Computed values

compound & symmetry & system & method & remark & result & expt. \\
\hline
monoclinic Fe$_{2}$CoNiB$_{4}$ & Pm & (1,1) superlattice & GGA-PBE & - & near-Fermi-level density of states (DOS, window half-width ≈ 0.4 eV) 0.573 states/eV per atom; largest local magnetic moment (spin contribution) 0.883 μB & - \\
nickel & - & - & GGA-PBE & - & near-Fermi-level density of states (DOS, window half-width ≈ 0.4 eV) 1.578 states/eV per atom; spin polarization ratio near the Fermi energy -65.33 %; largest local magnetic moment (spin contribution) 0.606 μB & ordered moment 0.6 μB (for Ni, reduced to saturation at 0 K) \\
orthorhombic TiMo$_{2}$RuN$_{2}$ & Imm2 & - & r²SCAN & - & near-Fermi-level density of states (DOS, window half-width ≈ 0.4 eV) 0.524 states/eV per atom & - \\
monoclinic ordered MnAs$_{0.5}$P$_{0.5}$ & P2$_{1}$/c & (2,2) superlattice & WC & - & near-Fermi-level density of states (DOS, window half-width ≈ 0.4 eV) 0.613 states/eV per atom; spin polarization ratio near the Fermi energy -37.41 %; largest local magnetic moment (spin contribution) 1.574 μB & - \\
TaNbSeSTe2 & P3m1 & 1 + 1 superlattice & rev-vdW-DF2 & doubtful: the average over energy may be far from the value at the Fermi level itself, and can even change the other way & near-Fermi-level density of states (DOS, window half-width ≈ 0.4 eV) 0.755 states/eV per atom & - \\
trigonal TiWC & P3m1 & - & BLYP & - & near-Fermi-level density of states (DOS, window half-width ≈ 0.4 eV) 0.454 states/eV per atom & - \\
cubic perovskite barium metagermanate & - & - & r2SCAN+D3(BJ) & doubtful & near-Fermi-level density of states (DOS, window half-width ≈ 0.4 eV) 0.025 states/eV per atom & - \\
CuPt-ordered Ga2AsSb & R3m & - & PBEsol+D3 & - & near-Fermi-level density of states (DOS, window half-width ≈ 0.4 eV) 0.056 states/eV per atom & - \\
Cu3TeSe & P4mm & 1 + 1 superlattice & GGA-PBE & - & near-Fermi-level density of states (DOS, window half-width ≈ 0.4 eV) 0.437 states/eV per atom & - \\
TaSiC2 & P63mc & - & GGA-PBEsol & - & near-Fermi-level density of states (DOS, window half-width ≈ 0.4 eV) 0.339 states/eV per atom; largest normal-mode wavenumber at the simulation cell's Brillouin-zone center 729.5 cm⁻¹ & - \\
ScVSiGe & P21 & 2 + 2 superlattice & DFT-LDA & - & near-Fermi-level density of states (DOS, window half-width ≈ 0.4 eV) 0.619 states/eV per atom & - \\
monoclinic ZrSnSe$_{2}$S$_{2}$ & Pm & (1,1) superlattice & PBE+D3(BJ) & - & near-Fermi-level density of states (DOS, window half-width ≈ 0.4 eV) 0.181 states/eV per atom & - \\
orthorhombic ScVAl$_{2}$Sb$_{2}$ & F222 & - & GGA-PBE & - & near-Fermi-level density of states (DOS, window half-width ≈ 0.4 eV) 0.635 states/eV per atom & - \\
orthorhombic Ti$_{2}$Cr$_{2}$CN$_{3}$ & Cmm2 & (2,2) superlattice & revTPSS & - & near-Fermi-level density of states (DOS, window half-width ≈ 0.4 eV) 0.397 states/eV per atom; spin polarization ratio near the Fermi energy 12.37 %; largest local magnetic moment (spin contribution) 2.256 μB & - \\
trigonal Zr$_{2}$CN & P$\bar{3}$m1 & (1,1) superlattice & optB88-vdW & - & near-Fermi-level density of states (DOS, window half-width ≈ 0.4 eV) 0.335 states/eV per atom & - \\
orthorhombic Co$_{3}$Pd & Imm2 & - & r2SCAN+rVV10 & - & near-Fermi-level density of states (DOS, window half-width ≈ 0.4 eV) 0.827 states/eV per atom; spin polarization ratio near the Fermi energy -69.27 %; largest local magnetic moment (spin contribution) 1.926 μB & - \\
Sc2NbVSi4 & Pm & 1 + 1 superlattice & GGA-PBEsol & - & near-Fermi-level density of states (DOS, window half-width ≈ 0.4 eV) 0.458 states/eV per atom & - \\
ZrTiN2 & P-3m1 & 4 + 4 superlattice & DFT-LDA & - & near-Fermi-level density of states (DOS, window half-width ≈ 0.4 eV) 0.348 states/eV per atom & - \\
TaSeS & R3m & 2 + 2 superlattice & DFT-LDA & - & near-Fermi-level density of states (DOS, window half-width ≈ 0.4 eV) 0.541 states/eV per atom & - \\
hexagonal ordered Mo$_{0.5}$W$_{0.5}$Re$_{3}$ & P$\bar{6}$m2 & (1,1) superlattice & DFT-LDA & - & near-Fermi-level density of states (DOS, window half-width ≈ 0.4 eV) 0.987 states/eV per atom & - \\
trigonal ordered GeSSe$_{0.75}$Te$_{0.25}$ & P3m1 & - & PBE+D3(BJ) & - & near-Fermi-level density of states (DOS, window half-width ≈ 0.4 eV) 0.302 states/eV per atom & - \\
titanium mononitride & - & - & GGA-PBEsol & - & near-Fermi-level density of states (DOS, window half-width ≈ 0.4 eV) 0.399 states/eV per atom & - \\
HfMgZn4 & Pmma & 2 + 2 superlattice & GGA-PBE & - & near-Fermi-level density of states (DOS, window half-width ≈ 0.4 eV) 0.494 states/eV per atom & - \\
HfTiSi2 & Cmmm & - & r2SCAN+rVV10 & - & near-Fermi-level density of states (DOS, window half-width ≈ 0.4 eV) 0.515 states/eV per atom & - \\